First-principles data

[PBE+D3(BJ)] WMoSSe3 (space group Cm): calculated largest eigenvalue gap in the neighborhood of the Fermi level = 0.815 eV, calculated ε(lowest unoccupied) − ε(highest occupied) = 0.815 eV
[DFT (PBEsol)] α-LiAlO2, Pb incorporated on the Al sublattice (Pb_Al), biaxially strained by -0.75% in the (0001) plane ({111} in cubic notation), substituted fraction 1/7: calculated largest eigenvalue gap in the neighborhood of the Fermi level = 3.060 eV, calculated ε(lowest unoccupied) − ε(highest occupied) = 0.090 eV
[r2SCAN meta-GGA] WSSe, Bi incorporated on the Se sublattice (Bi_Se) in a sheet, 8.33% Bi-doped: calculated largest eigenvalue gap in the neighborhood of the Fermi level = 1.583 eV, calculated ε(lowest unoccupied) − ε(highest occupied) = 0.000 eV
[HSE06@PBE] Sn2SiGeO8 (space group Immm), neutral Ge-on-Sn antisite defect (Ge_Sn), 24-atom simulation cell: calculated largest eigenvalue gap in the neighborhood of the Fermi level = 3.057 eV, calculated ε(lowest unoccupied) − ε(highest occupied) = 3.057 eV
[PBE0@PBE] Cs2CdSe2O6 (space group R-3m): calculated largest eigenvalue gap in the neighborhood of the Fermi level = 6.127 eV, calculated ε(lowest unoccupied) − ε(highest occupied) = 6.127 eV
[DFT (PBE)] Ga4P3As (space group R-3m): calculated largest eigenvalue gap in the neighborhood of the Fermi level = 0.517 eV, calculated ε(lowest unoccupied) − ε(highest occupied) = 0.517 eV; vs measured: GaP0.75As0.25 (alloy, F-43m): band gap = 2.12 eV (300 K, indirect, single-crystal epitaxial film, optical measurement)
[HSE06 hybrid DFT] CdGeO3 ilmenite (space group R-3): calculated largest eigenvalue gap in the neighborhood of the Fermi level = 3.297 eV, calculated ε(lowest unoccupied) − ε(highest occupied) = 3.297 eV
[HSE06@PBE] GeSi3O8 (space group C2), Sn incorporated on the Si sublattice (Sn_Si) (site 1 of 2), 1 out of 6: calculated largest eigenvalue gap in the neighborhood of the Fermi level = 5.921 eV, calculated ε(lowest unoccupied) − ε(highest occupied) = 5.921 eV
[PBEsol0] GaAs (space group P3m1): calculated largest eigenvalue gap in the neighborhood of the Fermi level = 2.129 eV, calculated ε(lowest unoccupied) − ε(highest occupied) = 2.129 eV; vs measured: GaAs (phase not stated): band gap = 1.4 eV (cesiated surface)
[WC] Hf3N2O3 (space group Cmcm), C incorporated on the N sublattice (C_N), 12.5% C-doped: calculated largest eigenvalue gap in the neighborhood of the Fermi level = 2.458 eV, calculated ε(lowest unoccupied) − ε(highest occupied) = 0.000 eV
[r²SCAN+rVV10] WMoSe4 (space group P-6m2), Sb incorporated on the Se sublattice (Sb_Se) (next to 3 W), 1 out of 16: calculated largest eigenvalue gap in the neighborhood of the Fermi level = 0.898 eV, calculated ε(lowest unoccupied) − ε(highest occupied) = 0.000 eV; vs measured: Mo0.5W0.5Se2 (monolayer, P63/mmc): optical gap = 1.57 eV (monolayer, 300 K, photoluminescence)
[DFT (PBEsol)] Sn3Si3N8 (space group P-6), neutral N vacancy (V_N) (next to 2 Si), 28-atom simulation cell (remark: doubtful: the cell's symmetry or starting geometry may have kept it from a lower structure): calculated largest eigenvalue gap in the neighborhood of the Fermi level = 0.244 eV
[vdW-DF2] 3R-AgGaO2: calculated largest eigenvalue gap in the neighborhood of the Fermi level = 0.776 eV, calculated ε(lowest unoccupied) − ε(highest occupied) = 0.776 eV; vs measured: band gap = 2.4 eV (α)
[HSE03] Y2ScInN4 (space group P4mm): calculated largest eigenvalue gap in the neighborhood of the Fermi level = 1.212 eV, calculated ε(lowest unoccupied) − ε(highest occupied) = 1.212 eV
[B3LYP] WMoS3Te (space group P3m1), Sb incorporated on the W sublattice (Sb_W), 1 out of 4 (remark: doubtful: the k-mesh, or the interpolation on it, may be too coarse): calculated largest eigenvalue gap in the neighborhood of the Fermi level = 0.595 eV, calculated ε(lowest unoccupied) − ε(highest occupied) = 0.595 eV, net spin magnetic moment per cell = 0.999 Bohr magnetons, highest spin moment of any atom = 0.138 Bohr magnetons
[HSE06 hybrid DFT] Al5P4As (space group R3m): calculated largest eigenvalue gap in the neighborhood of the Fermi level = 1.989 eV, calculated ε(lowest unoccupied) − ε(highest occupied) = 1.989 eV
[DFT (PBEsol)] monoclinic ZrO2 (space group P21/c), F substituting for O (3-fold site), 1 in 16: calculated largest eigenvalue gap in the neighborhood of the Fermi level = 3.611 eV, calculated ε(lowest unoccupied) − ε(highest occupied) = 0.000 eV; vs measured: undoped ZrO2 (P21/c): band gap = 5.5 eV
[DFT (PBEsol)] 3C-SiC (space group F-43m): calculated largest eigenvalue gap in the neighborhood of the Fermi level = 1.244 eV, calculated ε(lowest unoccupied) − ε(highest occupied) = 1.244 eV; vs measured: band gap = 2.4 eV (3C, 300 K)
[DFT-LDA] Ge4Si (space group Cm): calculated largest eigenvalue gap in the neighborhood of the Fermi level = 0.520 eV, calculated ε(lowest unoccupied) − ε(highest occupied) = 0.520 eV; vs measured: Ge0.8Si0.2 (diamond, random alloy, Fd-3m): band gap = 0.85 eV (300 K)
[HSE06 hybrid DFT] Cs6Cl5Br (space group Cmmm), Se substituting for Cl (site 2 of 3), 20% Se (remark: doubtful: the k-mesh, or the interpolation on it, may be too coarse): calculated largest eigenvalue gap in the neighborhood of the Fermi level = 3.963 eV, calculated ε(lowest unoccupied) − ε(highest occupied) = 0.000 eV, net spin magnetic moment per cell = 0.333 Bohr magnetons, highest spin moment of any atom = 0.182 Bohr magnetons
[r²SCAN+rVV10] wurtzite CdS (space group P63mc), Au substituting for Cd, 1 in 18: calculated largest eigenvalue gap in the neighborhood of the Fermi level = 1.074 eV, calculated ε(lowest unoccupied) − ε(highest occupied) = 0.000 eV; vs measured: undoped CdS (P63mc): band gap = 2.4 eV (295 K)
[HSE06@PBE] Mg3B2O6 (space group Pnnm), neutral H interstitial, 44-atom cell: calculated largest eigenvalue gap in the neighborhood of the Fermi level = 3.632 eV, calculated ε(lowest unoccupied) − ε(highest occupied) = 2.363 eV, net spin magnetic moment per cell = 1 Bohr magnetons, highest spin moment of any atom = 0.083 Bohr magnetons
[HSE06+D3(BJ)] Ba2LaTaO6 (space group C2/m): calculated largest eigenvalue gap in the neighborhood of the Fermi level = 5.130 eV, calculated ε(lowest unoccupied) − ε(highest occupied) = 5.130 eV
[DFT (PBEsol)] Ge2SeTe (space group P3m1): calculated largest eigenvalue gap in the neighborhood of the Fermi level = 0.392 eV, calculated ε(lowest unoccupied) − ε(highest occupied) = 0.392 eV
[DFT (PBEsol)] ScYN2 (space group P3m1), Cd substituting for Sc (site 2 of 3), 1 in 9: calculated largest eigenvalue gap in the neighborhood of the Fermi level = 0.447 eV, calculated ε(lowest unoccupied) − ε(highest occupied) = 0.000 eV
[DFT (PBE)] Al4PAs3 (space group Pmm2), neutral Al vacancy (V_Al) (next to 4 As), -2.4% biaxial strain in the (001) plane, 32-atom supercell: calculated largest eigenvalue gap in the neighborhood of the Fermi level = 0.715 eV, calculated ε(lowest unoccupied) − ε(highest occupied) = 0.000 eV
[PBEsol+D3(BJ)] Al2SeS (space group Pmn21), neutral Se-on-S antisite defect (Se_S), 32-atom simulation cell: calculated largest eigenvalue gap in the neighborhood of the Fermi level = 1.664 eV, calculated ε(lowest unoccupied) − ε(highest occupied) = 1.664 eV
[HSE06 hybrid DFT] SrSe (space group I4/mmm), La incorporated on the Sr sublattice (La_Sr), +3% (001) epitaxial strain, dopant fraction 1/16: calculated largest eigenvalue gap in the neighborhood of the Fermi level = 2.921 eV, calculated ε(lowest unoccupied) − ε(highest occupied) = 0.000 eV; vs measured: undoped SrSe (Fm-3m): band gap = 3.81 eV (single crystal, optical spectra)
[GFN1-xTB (tight binding)] Mo4SSe7 (space group Pm), neutral S-on-Se antisite defect (S_Se) (site 4 of 7), 24-atom simulation cell (remark: doubtful: it relaxed to a cell whose proportions differ from the given one's by over 8%): calculated largest eigenvalue gap in the neighborhood of the Fermi level = 0.896 eV, calculated ε(lowest unoccupied) − ε(highest occupied) = 0.896 eV
[HSE06 hybrid DFT] Ga6P3As2Sb (space group P3m1): calculated largest eigenvalue gap in the neighborhood of the Fermi level = 0.328 eV, calculated ε(lowest unoccupied) − ε(highest occupied) = 0.328 eV
[r2SCAN meta-GGA] pre-perovskite PbTiO3 (space group I4/m), Ge substituting for Pb, 1 in 8: calculated largest eigenvalue gap in the neighborhood of the Fermi level = 2.256 eV, calculated ε(lowest unoccupied) − ε(highest occupied) = 2.256 eV
[HSE06@PBE] Mg3Zn3S5Se (space group P3m1): calculated largest eigenvalue gap in the neighborhood of the Fermi level = 2.888 eV, calculated ε(lowest unoccupied) − ε(highest occupied) = 2.888 eV